Benchmark for Al5C3N (P63mc)

### Highest zone-center phonon (calculated without LO-TO splitting)
| source | value | notes |
|---|---|---|
| DFT (PBEsol) | 864.1 cm⁻¹ | calculated |
| r2SCAN meta-GGA | 893 cm⁻¹ | calculated |
| lab | 855 cm⁻¹ | powder, Raman backscattering |

### Volume
| source | value | notes |
|---|---|---|
| r2SCAN meta-GGA | 11.29 Å³/atom | calculated |
| vdW-DF3-opt2 | 11.49 Å³/atom | calculated |
| r²SCAN+rVV10 | 11.25 Å³/atom | calculated |
| r²SCANh | 11.22 Å³/atom | calculated |
| DFT-LDA | 11.09 Å³/atom | calculated |
| PET-OMAD-S (machine-learned potential) | 11.33 Å³/atom | calculated |
| DFT (PBEsol) | 11.32 Å³/atom | calculated |
| PET-OMat-S (machine-learned potential) | 11.5 Å³/atom | calculated |
| PET-MAD-S 1.6 (machine-learned potential) | 11.32 Å³/atom | calculated |
| BEEF-vdW | 11.48 Å³/atom | calculated |
| PET-MAD-S 1.6+D3(BJ) (machine-learned potential) | 11.19 Å³/atom | calculated |
| DFT (PBE) | 11.5 Å³/atom | calculated |
| HSE06 hybrid DFT | 11.25 Å³/atom | calculated |
| lab | 11.22 Å³/atom | diffraction |

### Lattice constant a
| source | value | notes |
|---|---|---|
| DFT (PBEsol) | 3.292 Å | calculated |
| r2SCAN meta-GGA | 3.289 Å | calculated |
| lab | 3.281 Å | 8H |
| lab | 3.287 Å | hexagonal |
| lab | 3.29 Å | E9_4 type |
| lab | 3.276 Å | hexagonal |